Crystal; Space group; Case; observed; Method; Remark; Electron affinity χ [eV]
Cu2Te3Zr; C2/m, monoclinic; (001)-oriented surface, d_slab = 21.4 Å; -; DFT (r2SCAN); -; 4.24
Cs2Se4TlV; I-42m, tetragonal; (100)-oriented surface, d_slab = 4.2 Å; -; DFT (PBEsol); -; 3.47
CdI2-type Br2V; -; ultrathin sheet, 2 monolayers; -; HSE06+D3; not the ground state; 2.43
GeO2; Pnma, orthorhombic; (100)-oriented surface, d_slab = 9.7 Å; -; DFT (PBEsol); -; 4.61
Tl2GeF6; P-3m1; (11-20) surface, 8.7 Å film; -; DFT (PBEsol); -; 3.06
AsHLi2Sr; Cmcm, orthorhombic; (100)-oriented surface, d_slab = 6.3 Å; -; DFT (r2SCAN); -; 2.27
InGa3Se3S; -; sheet; -; optB88-vdW; -; 4.26
ordered HfS1.5Se0.5; Pm, monoclinic; ultrathin sheet, layer number N = 1; -; r²SCAN+D3(BJ); -; 5.01
Ba3OSi; Pnma, orthorhombic; (001)-oriented surface, d_slab = 11.1 Å; -; HISS; -; 1.41
Cu2Na2S4Zr; C2/m, monoclinic; (010)-oriented surface, d_slab = 5.5 Å; -; DFT (PBEsol); -; 3.31
SbAsO3; -; neutral As-on-Sb antisite in a sheet, 30-atom cell; -; MGGAC; doubtful; 1.74
Rh2O3(II)-type Ga2O3; -; (100)-oriented surface, d_slab = 14.7 Å; Ga2O3 (C2/m): electron affinity 4 eV (single crystal, (100) face, photoemission spectroscopy); HISS; -; 3.03